Computed values

trigonal Hf₂MoCN₂ [P3m1] / PET-MAD-S 1.6 (machine-learned potential) (remark: without LO-TO splitting) / top zone-centre optical mode: 665 cm-1
ZnBi$_2$SiO$_6$ [R3, no. 146] / GGA-PBEsol (remark: without LO-TO splitting) / top zone-centre optical mode: 713 cm-1
MnCoNi$_6$ [P4/mmm, no. 123] / vdW-DF-C09 / D(E) averaged from about 0.2 eV below to about 0.2 eV above E$_F$: 1.211 states/eV per atom / spin polarization P close to the Fermi level: -58.43 % / highest spin magnetic moment among all atomic sites: 3.200 μ_B
fluorite CeO$_2$ / r²SCAN (remark: without LO-TO splitting) / top zone-centre optical mode: 436 cm-1; vs experimental value: highest zone-centre phonon 465 cm⁻¹ (fluorite)
B$_6$As$_5$N [P31m, no. 157] / HSE06@PBE / calculated VBM–CBM gap: 1.62 eV
Pb$_2$SnS$_2$Se [Imm2, no. 44], under biaxial strain of -1.5% in the (001) plane / GGA-PBEsol / lattice parameter a: 4.110 Å / b-axis length: 5.836 Å / cell length c: 12.69 Å / theoretical density: 7.377 g cm⁻³ / mean distance to the closest neighbouring atom: 2.899 Å / minimum first-shell coordination distance d$_{min}$ of S: 2.870 Å
In$_2$GaAlSb$_4$ [P$\bar{4}$m2, no. 115] / SevenNet-l3i5 (machine-learned potential) / Voigt–Reuss–Hill shear modulus: 14.78 GPa / E$_{Hill}$: 38.97 GPa / stiffness matrix element C11: 60.12 GPa / stiffness matrix element C12: 21.03 GPa / stiffness matrix element C13: 27.60 GPa / stiffness matrix element C33: 49.13 GPa
Fe5Cu4Pt [P4/mmm] / PET-OMat-S (machine-learned potential) / Voigt–Reuss–Hill shear modulus: 71.83 GPa / E$_{Hill}$: 187.3 GPa / stiffness matrix element C11: 290.6 GPa / stiffness matrix element C12: 71.08 GPa / stiffness matrix element C13: 128.6 GPa / stiffness matrix element C33: 200.4 GPa
In$_5$GaP$_6$ [P31m, no. 157] / r²SCAN / m$_h$* (harmonic average over directions): 0.220 m_0 / Voigt–Reuss–Hill shear modulus: 36.75 GPa / E$_{Hill}$: 93.99 GPa / stiffness matrix element C11: 123.6 GPa / stiffness matrix element C12: 50.07 GPa
Ta4WTi2C7 [Cm], -2.4% biaxial strain in the (001) plane / LAK (remark: doubtful: the average over energy may be far from the value at the Fermi level itself, and can even change the other way) / D(E) averaged from about 0.4 eV below to about 0.4 eV above E$_F$: 0.288 states/eV per atom
BaSrTi$_2$O$_6$ [P4/mmm, no. 123] / GGA-PBEsol / calculated smallest direct gap: 1.948 eV; vs experimental value: BaSrTi2O6 (alloy, Pm-3m): smallest direct gap 3.96 eV (film, optical transmittance)
CuSe [P4/nmm, no. 129] / PBEsol+D3(BJ) / D(E) averaged from about 0.2 eV below to about 0.2 eV above E$_F$: 0.672 states/eV per atom
Hf$_2$CoPt$_3$Si$_4$ [P$\bar{4}$m2, no. 115], under biaxial strain of +1.5% in the (001) plane / GGA-PBE / D(E) averaged from about 0.2 eV below to about 0.2 eV above E$_F$: 0.560 states/eV per atom / spin polarization P close to the Fermi level: -2.14 % / highest spin magnetic moment among all atomic sites: 0.815 μ_B / strain energy: 3.011 meV atom⁻¹ / mean in-plane stress σ$_∥$ (positive = tensile): 2.204 GPa
Nb$_6$InSi [Pm$\bar{3}$, no. 200] / GGA-PBEsol / average volume per atom: 17.2 A^3/atom
V2S3Se, sheet, +4% biaxial strain in its plane / HSEsol (remark: doubtful: the run may have ended in a false, metastable or unconverged electronic or spin state) / calculated VBM–CBM gap: 0.69 eV
PbAl2TiO6 [R32] / GGA-PBE / effective mass of electrons: 1.63 m_0
Ni$_6$BGa$_2$ [P$\bar{6}$2m, no. 189] / MACE-MPA-0 (machine-learned potential) / incompressibility: 171 GPa
1T-VCl2 [P-3m1] / LDA (remark: not the ground state) / average volume per atom: 19.5 A^3/atom
W4SSe7 [P3m1] / PBE+D3(BJ) / m$_h$* (harmonic average over directions): 0.963 m_0
Cu$_2$HfVO$_4$ [P4/mmm, no. 123], pressurized to 4 GPa / GGA-PBEsol / D(E) averaged from about 0.2 eV below to about 0.2 eV above E$_F$: 0.339 states/eV per atom / spin polarization P close to the Fermi level: 35.88 % / highest spin magnetic moment among all atomic sites: 2.061 μ_B
Sr$_2$CuO$_2$Br$_2$ [I4/mmm, no. 139] / PBE+D4 / D(E) averaged from about 0.2 eV below to about 0.2 eV above E$_F$: 0.134 states/eV per atom
YGa$_3$Al$_2$N$_6$ [P3m1, no. 156] / LDA / effective mass of electrons: 0.25 m_0
Sn$_2$GeSe$_6$, nanosheet, biaxially strained in plane by +1.5% / GGA-PBE / electron affinity χ: 5.71 eV
guyanaite (HCrO$_2$) [Pmn2$_1$, no. 31] / r2SCAN+rVV10 (remark: not the ground state; doubtful: it includes the strain energy of another functional's geometry) / relative energy vs. the Cmcm polymorph: -45.87 meV atom⁻¹
Mn$_2$Co$_4$GaGe [R$\bar{3}$m, no. 166] / GGA-PBEsol / average volume per atom: 11.2 A^3/atom
NaGa4 [I4/mmm], +0.5% uniaxial strain along [001] / PET-OMat-S (machine-learned potential) / strain energy: 0.119 meV atom⁻¹ / applied uniaxial stress (σ > 0 for tension): 0.363 GPa
ScGaO$_3$ [R3c, no. 161], at the lattice parameters of ScAlO$_3$ / HSE06 / calculated VBM–CBM gap: 6.66 eV
BN, nanosheet, biaxially strained in plane by +2% / Tersoff (force field) (remark: without LO-TO splitting) / top zone-centre optical mode: 1544 cm-1
dhcp Au / GGA-PBEsol / stiffness matrix element C13: 142.3 GPa / stiffness matrix element C33: 223.8 GPa / stiffness matrix element C44: 19.71 GPa
Sc7InN8 [R-3m] / PET-OMat-S (machine-learned potential) / incompressibility: 192 GPa
NaSbTe$_2$ [R$\bar{3}$m, no. 166], uniaxial ε_[0001] = +3.6%, ε$_⊥$ = 0 / LDA (remark: doubtful) / m$_h$* (harmonic average over directions): 0.656 m_0
orthorhombic LaScO$_3$ [Pnma, no. 62], -1.5% [001] uniaxial strain / HSE06 / calculated smallest direct gap: 5.963 eV; vs experimental value: unstrained LaScO3 (Pnma): band gap 6.0 eV (onset of optical conductivity)